Na4Y3AsS8 in R-3m was studied in DFT-r2SCAN, where its electron mass (in the ab plane) equals 0.37 m_e and its electron mass (along c) equals 0.64 m_e.
Within DFT-r2SCAN, CrIr2 intermetallic in Pnma (remark: metallic, and in good metals electrons carry most of the heat) is found to have a bulk over shear modulus of 1.52, a longitudinal sound speed of 5.32 km/s, a transverse sound speed of 3.15 km/s, a mean sound speed of 3.49 km/s, a Debye temperature of 436 K and a minimum lattice thermal conductivity of 1.1 W/(m K).
Within DFT-r2SCAN, manganese titanium sulfide (Mn2TiS4) in C2/m is found to have a hole mass (at 30° from the normal to the ab plane) of 0.67 m_e, a hole mass (along b) of 1.3 m_e and a hole mass (at 10° from [10−1]) of 4.8 m_e.
Within r2SCAN+rVV10, Sb3AsSe6 in P21/m is found to have a mean electron mass of 0.29 m_e.
CaGe2VO6 in C2/c was studied in r2SCAN+U, where its volume equals 12 Å³/atom.
Within DFT-r2SCAN, potassium silver plutonium sulfide (K2Ag2PuS4) in C2/m is found to have an electrons per atom (filled shells, K 3p) of 6.0, a band centre from the valence band top (filled shells, K 3p) of -13.71 eV, an electrons per atom (filled shells, Ag 4d) of 9.8, a band centre from the valence band top (filled shells, Ag 4d) of -3.64 eV, an electrons per atom (filled shells, Pu 6d) of 2.4 and an electrons per atom (filled shells, Pu 5f) of 5.1.
C10H10Br6N2O2U in P-1 was studied in r2SCAN+rVV10, where its volume equals 16 Å³/atom. Measurements on it find a volume of 16.34 Å³/atom (293 K, diffraction).
Within DFT-HSE06, zinc iridium fluoride (ZnIrF6) in P-31c is found to have a computed band gap of 2.1 eV.
Within r2SCAN+rVV10, thallium terbium cadmium chloride (TlTbCdCl6) in P-31c is found to have an electron mass (in the ab plane) of 0.63 m_e and an electron mass (along c) of 1.6 m_e.
Within DFT-r2SCAN, Ba2PdAg2 intermetallic in C2/m is found to have a unscreened plasma energy of free electrons of 2.94 eV, a least unscreened plasma energy over polarisations of 2.48 eV, a lowest plasmon of 7.23 eV, a plasmonic quality −ε1/ε2 at 633 nm of 0.12, a sunlight absorbed by an opaque piece of 50 % and a daylight through a 10 nm film of 43 %.
Within r2SCAN+U, lithium lead manganese fluoride (Li2PbMnF6) in R3 is found to have a mean electron mass of 0.82 m_e.
Within DFT-r2SCAN, anticotunnite Na2S is found to have an energy of formation of -1.2 eV/atom. In the lab, Na2S (Fm-3m) shows a formation enthalpy of -364.8 kJ/mol (298 K).
Within DFT-r2SCAN, lanthanum arsenide (LaAs5) in P21/m is found to have a mean Bader basin volume (La) of 22.8 Å³ and a mean Bader basin volume (As) of 24.7 Å³.
Within r2SCAN+U, FeAsO4 in I-4 is found to have a Neel temperature of 17 K, a mean field temperature of 26 K, a Curie Weiss temperature of -55 K, a magnon bandwidth of 4.2 meV, a fastest magnon speed of 2.5 km/s and a slowest magnon speed of 0.91 km/s.
Li2PbSnCl8 in P-1 was studied in r2SCAN+rVV10, where its energy of formation equals -1.5 eV/atom.
Within r2SCAN+U+rVV10 shifted to the HSE06 gap, thallium nickel indium chloride (TlNiInCl6) in P312 is found to have an onset of direct absorption at 1 per μm of 4.02 eV, a computed onset above band gap of 0.20 eV, an onset of direct absorption at 10 per μm of 4.82 eV, a direct absorption at 589 nm of 0.00 per μm and an efficiency of an ideal solar cell 0.5 μm thick by direct absorption of 0.0 %.
Within DFT-r2SCAN, Ce2Rh3Be in R-3m is found to have a resistivity times mean free path along worst axis of 22.8 ×10⁻¹⁶ Ω m² and a spin polarisation of current of -22 %.
TeSe in I4/mmm was studied in r2SCAN+rVV10, where its computed band gap equals 0.0 eV. In the lab, Se0.5Te0.5 (alloy, P3121) shows an optical gap of 0.75 eV (approximate, nominal composition, optical absorption).
Au2PdSn intermetallic in F-43m was studied in DFT-r2SCAN, where its interband ε2 (3 eV) equals 12 and its interband ε2 (5 eV) equals 6.6.
Mg4PdPt15 intermetallic in P4/mmm was studied in DFT-r2SCAN, where its mean Bader charge (Mg) equals 1.66 e, its mean Bader charge (Pd) equals 0.18 e and its mean Bader charge (Pt) equals -0.46 e.
SnBSe3 in P1 was studied in r2SCAN+rVV10, where its electrons per atom (filled shells, Sn 5s) equals 1.8, its band centre from the valence band top (filled shells, Sn 5s) equals -5.79 eV, its electrons per atom (filled shells, Sn 5p) equals 1.8, its electrons per atom (filled shells, B 2p) equals 2.3, its electrons per atom (filled shells, Se 4p) equals 4.2 and its band centre from the valence band top (filled shells, Se 4p) equals -3.22 eV.
Within DFT-HSE06, C8H7BrO3 in C2/c is found to have a computed band gap of 3.7 eV.
Within DFT-r2SCAN, Sc4CuAg2Al intermetallic in R-3m is found to have a bulk modulus of 89 GPa.
potassium scandium zirconium telluride (K3Sc3ZrTe8) in R-3m was studied in r2SCAN+rVV10, where its energy of formation equals -1.4 eV/atom.
titanium rhodium phosphide (Ti2Rh5P) in Pbam was studied in DFT-r2SCAN, where its computed band gap equals 0.0 eV.
sodium copper zirconium fluoride (NaCuZr2F11) in P-1 was studied in DFT-HSE06, where its computed band gap equals 5.1 eV.
Within r2SCAN shifted to the HSE06 gap+SOC, CsBi2Br7 in P-1 is found to have a refractive index at 589 nm (at 24° from a) of 2.39, a refractive index at 589 nm (at 31° from c) of 2.42 and a refractive index at 589 nm (at 35° from b) of 2.43.
Within DFT-r2SCAN, Hf2W3Si4 in P21/c is found to have a colour CIELAB (L*) of 77, a colour CIELAB (a*) of 2, a colour CIELAB (b*) of 7 and a colour CIELAB (C*) of 7.
Sr2CoReO6 in R-3 was studied in r2SCAN+U, where its reflectance (450 nm) equals 15 %, its reflectance (550 nm) equals 21 %, its reflectance (633 nm) equals 22 % and its reflectance (650 nm) equals 21 %.
Within DFT-r2SCAN, AgAl intermetallic in P4/nmm is found to have a permittivity at 633 nm (ε1) of -15 and a permittivity at 633 nm (ε2) of 20.
LiAlAs2O7 in C2 was studied in GW (G0W0 from r2SCAN), where its computed least direct gap equals 6.99 eV, its quasiparticle weight at valence top equals 0.79, its quasiparticle weight at conduction bottom equals 0.84, its computed band gap with spin-orbit coupling equals 6.95 eV and its computed least direct gap with spin-orbit coupling equals 6.99 eV.
calcium bismuth tantalum oxide (CaBi2Ta2O9) in C2/m was studied in DFT-r2SCAN, where its bulk modulus equals 84 GPa.